DFT results

Compound & Space group & lab value & Functional & Remark & Result \\
\hline
orthorhombic SrCu$_2$Zn$_3$ & Cmcm, #63 & - & r²SCAN & - & mean Sr Bader volume 19.9 Å^3; mean Cu Bader volume 16.1 Å^3; mean Zn Bader volume 17.9 Å^3 \\
orthorhombic Li$_3$AgSe$_2$ & Ibam, #72 & - & r²SCAN & - & NN Ag–Se separation 2.47 Å; NN Li–Se separation 2.57 Å \\
orthorhombic TlAgTeO$_3$ & Iba2, #45 & - & HSE & - & computed direct band gap 3.32 eV; computed band gap including spin-orbit coupling 3.15 eV; computed smallest direct gap including spin–orbit coupling (SOC) 3.19 eV \\
tetragonal La$_4$Co$_3$Ga$_{16}$ & P4/mmm, #123 & - & r²SCAN & - & resistivity–mean free path product along the worst axis 103 ×10⁻¹⁶ Ω m² \\
triclinic Sn(IO$_3$)$_4$ & P$\bar{1}$, #2 & band gap = 3.96 eV & r²SCAN & - & band gap E$_g$ neglecting spin-orbit coupling (r2SCAN) 3.35 eV \\
triclinic Ge$_2$ClF$_4$ & P1, #1 & - & r2SCAN shifted to the HSE06 gap & - & index of refraction at 52° to the b-axis for a wavelength of 589 nm 1.67; refractive index for 589 nm light polarised at an angle of 36° to the a-axis 1.72; index of refraction at 49° to the b-axis for a wavelength of 589 nm 1.74 \\
monoclinic Pr$_2$Fe$_2$Si$_2$C & C2/m, #12 & - & r²SCAN & - & number of 5d electrons per praseodymium atom in filled states 2.2; number of 3d electrons per iron atom in filled states 6.8; occupied Fe 3d band center relative to the Fermi level -2.44 eV; number of 3p electrons per silicon atom in filled states 3.0; occupied Si 3p band center relative to the Fermi level -2.78 eV; number of 2p electrons per carbon atom in filled states 3.2 \\
InAlMoO6 & P42nm & - & r²SCAN & - & indium electric field gradient (V$_{zz}$) -6.48 ×10²¹ V/m²; asymmetry parameter η of the In EFG tensor 0.92; size of the In NMR quadrupolar coupling C$_Q$ 121 MHz; highest In NQR frequency 18.7 MHz; aluminum electric field gradient (V$_{zz}$) 0.46 ×10²¹ V/m²; asymmetry parameter η of the Al EFG tensor 0.93 \\
Ni5AuZn4 & P4/mmm & - & r²SCAN & - & mean Ni Bader volume 11.7 Å^3; mean Au Bader volume 17.4 Å^3; mean Zn Bader volume 11.1 Å^3 \\
orthorhombic LaWFe$_{11}$ & Imm2, #44 & - & r²SCAN & - & avg. Bader charge (La) 1.37 e; avg. Bader charge (W) 0.15 e; avg. Bader charge (Fe) -0.14 e \\
Mn2Rh2O7 & Fd-3m & - & r2SCAN+U & - & site-resolved magnetic moment (Mn) 3.96 μB; site-resolved magnetic moment (Rh) -0.63 μB \\
tetragonal BaAgAu$_2$Sn & I$\bar{4}$m2, #119 & - & r²SCAN & - & ΔH$_f$ -0.52 eV atom⁻¹ \\
monoclinic Tl$_2$LaPmS$_4$ & P2/m, #10 & - & r2SCAN+rVV10 & 4f levels left out & convex hull distance ΔE$_{hull}$ 7 meV per atom; mass per unit volume 6.08 g/cm^3; spin-orbit-corrected formation energy per atom -1.680 eV atom⁻¹ \\
Nb14MoSn & P4/mmm & - & r²SCAN & - & incompressibility 175 GPa \\
tetragonal SrSnN & P4/nmm, #129 & - & r²SCAN & - & PDOS(E$_F$) of strontium 4d orbitals per eV per atom of Sr 0.050; PDOS(E$_F$) of tin 5s orbitals per eV per atom of Sn 0.040; PDOS(E$_F$) of tin 5p orbitals per eV per atom of Sn 0.30; PDOS(E$_F$) of nitrogen 2p orbitals per eV per atom of N 0.13 \\
orthorhombic Mg$_2$NiRuGe$_2$ & Ibam, #72 & - & r²SCAN & - & unscreened plasma frequency 3.22 eV; Fermi-surface rms average of v$_F$ 4.12 ×10⁵ m/s; electrical resistivity times electron MFP 20.4 ×10⁻¹⁶ Ω m²; smallest principal plasma frequency 2.61 eV; Drude plasma energy (maximum over directions) 4.03 eV; resistivity–mean free path product along the best axis 13.5 ×10⁻¹⁶ Ω m² \\
AgAsS2 & P21/c & - & r2SCAN+rVV10 & - & in-plane electron mass 0.31 m₀; electron effective mass for density of states calculations 0.36 m₀; effective conduction band density of states (300 K) 5.3e+18 cm⁻³; energy separation between the two lowest conduction bands 0.88 eV; effective mass of holes 0.85 m₀; in-plane hole mass 0.69 m₀ \\
monoclinic Y$_4$GeAsSe$_2$ & P2/m, #10 & - & r²SCAN & - & volume per atom 24.7 Å^3/atom \\
cubic Ba$_2$NpVO$_6$ & Fm$\bar{3}$m, #225 & - & r²SCAN & - & net magnetic moment μ 0.00 μB/atom \\
orthorhombic TiSn$_7$O$_{16}$ & Immm, #71 & - & r2SCAN shifted to the HSE06 gap & - & refractive index along the a axis at 589 nm 2.02; b-axis refractive index at 589 nm 2.00; n (E ∥ c, λ = 589 nm) 2.11 \\
orthorhombic Ti$_4$NbRu$_3$ & Pmmm, #47 & - & r²SCAN & - & reflectivity (450 nm) 56 %; reflectivity (550 nm) 60 %; reflectivity (633 nm) 60 %; reflectivity (650 nm) 60 % \\
AgC12N2H8Cl & C2 & - & r2SCAN+rVV10 & - & avg. Bader charge (Ag) 0.59 e; avg. Bader charge (C) 0.17 e; avg. Bader charge (N) -1.30 e; avg. Bader charge (H) 0.08 e; avg. Bader charge (Cl) -0.66 e \\
orthorhombic KB$_3$H$_8$ & Cmcm, #63 & - & r2SCAN + SOC & - & r2SCAN E$_g$ w/ SOC 6.21 eV \\
tetragonal Sc$_2$MgIr & P4/mmm, #123 & - & r²SCAN & - & imaginary part of the dielectric constant due to interband transitions at 0.5 eV 73; imaginary part of the dielectric constant due to interband transitions at 0.75 eV 44; imaginary part of the dielectric constant due to interband transitions at 1 eV 32; imaginary part of the dielectric constant due to interband transitions at 1.25 eV 21; imaginary part of the dielectric constant due to interband transitions at 1.5 eV 16; imaginary part of the dielectric constant due to interband transitions at 2 eV 15 \\